| crystal | symmetry | case | method | remark | V/N [Å^3/atom] | measured |
|---|---|---|---|---|---|---|
| cubic tungsten(VI) sulfide | Pm-3m | - | PET-MAD-S 1.6 (machine-learned potential) | - | 25 | - |
| tetragonal MoWO6 | P4mm | +1.5% biaxial strain in the (001) plane | PET-MAD-S 1.6 (machine-learned potential) | - | 14 | - |
| orthorhombic Co3Fe5 | Cmmm | +1.5% biaxial strain in the (001) plane | SevenNet-0 (machine-learned potential) | doubtful: it relaxed to a cell whose proportions differ from the given one's by over 8% | 12 | - |
| monoclinic Ni2Pd2GeSi3 | Pm | +0.75% biaxial strain in the (010) plane | PBEsol | - | 14 | - |
| alpha-cristobalite silicon(IV) oxide | - | -1.2% uniaxial strain along [100] | PET-MAD-S 1.6+D3(BJ) (machine-learned potential) | - | 14 | unstrained SiO2 (P41212): volume = 14.40 Å³/atom (338 K, diffraction) |
| orthorhombic MgGeCS | Pmm2 | - | PET-MAD-S 1.6 (machine-learned potential) | - | 17 | - |
| Ba2ZrTiO6 | Fm-3m | +2% uniaxial strain along [001] | PET-OMAD-S (machine-learned potential) | - | 14 | - |
| monoclinic KSbS2 | C2/c | - | MACE-MPA-0 (machine-learned potential) | - | 31 | - |
| monoclinic Al8Se5S3 | Pm | +0.8% biaxial strain in the (001) plane | PET-OMat-S+D3(BJ) (machine-learned potential) | - | 24 | - |
| Ru2Co2Cu3Al7 | P4mm | +0.8% biaxial strain in the (001) plane | PET-OMat-S (machine-learned potential) | - | 13 | - |
| cubic lead(II) zirconate | - | - | PBE+U | - | 15 | PbZrO3 (Pbam): volume = 14.25 Å³/atom (300 K, diffraction) |
| fluorite-type nickel disilicide | - | at 4 GPa | r²SCAN | - | 13 | NiSi2 (Fm-3m) at ambient pressure: volume = 13.17 Å³/atom (diffraction) |